Computed values

- LaScAl2O6 in Imm2, +1.5% uniaxial strain along [001]: PET-OMat-S (machine-learned potential) strain energy per atom 2.261 meV per atom, σ_uniaxial (tensile > 0) 4.540 GPa
- Fe2Mn in Fmmm, No. 69, (001) plane strained biaxially by -4.5%: PBE total magnetic moment per atom 1.56 Bohr magnetons per atom
- Pt5TlPb in P4/mmm: r²SCAN N(E) within ~0.2 eV of E_F 0.415 states/eV per atom
- ordered Ta0.25Nb0.75P in Pmm2, No. 25: r²SCAN longest Ta bond length in the first coordination shell 2.541 Å
- InBr in Cmcm, No. 63, ε_[100] = +2%, uniaxial: rev-vdW-DF2 volume 32.3 Å^3/atom; vs experimental value: unstrained InBr (Cmcm): volume = 32.67 Å³/atom (diffraction)
- PtPdSi in F-43m: LAK (remark: doubtful: it includes the strain energy of another functional's geometry) formation energy per atom -0.66 eV per atom
- Ta2SrBa3O9 in P6_3/mmc, No. 194, (10-10) plane strained biaxially by -2.4%: r²SCAN (remark: doubtful) electron band mass 1.16 mₑ
- PdAuTa6 in Pm-3, No. 200: LDA N(E) within ~0.2 eV of E_F 1.196 states/eV per atom
- InYN2 in P2_1/m, No. 11, (010) plane strained biaxially by +1.5%: r²SCAN strain energy per atom 5.807 meV per atom, mean in-plane stress σ_∥ (positive = tensile) 4.537 GPa
- ordered ZnSe0.6Te0.4 in Imm2, No. 44, ε_[001] = +1%, uniaxial: r²SCAN electron band mass 0.12 mₑ
- NiCoSi4 in P4/mmm, No. 123, (001) plane strained biaxially by -1.5%: SevenNet-0 (machine-learned potential) minimum optical phonon frequency ω_min at the Γ point (imaginary modes negative) 103.6 cm⁻¹
- CeZrNi4 in F-43m, +2% uniaxial strain along [111]: PBEsol cell length a 6.998 Å, calculated density 9.037 g/cc, average nearest-neighbor distance ⟨d_NN⟩ 2.596 Å, shortest Ce–neighbor distance in the first coordination shell 2.880 Å, longest Ce bond length in the first coordination shell 3.057 Å, mean transverse normal strain -0.575 %
- natrite (Na2CO3): PBEsol volume 11.4 Å^3/atom; vs experimental value: volume = 11.39 Å³/atom (110 K, diffraction)
- ordered Mg2Hf0.5Ti0.5O4 in P222_1, No. 17, (001) plane strained biaxially by +0.8%: TPSS calculated bandgap energy 3.70 eV
- TaGa2 in P6/mmm: LDA volume 15.4 Å^3/atom
- Al2GaAs3 in Cc, No. 9: PBEsol formation energy per atom -0.39 eV per atom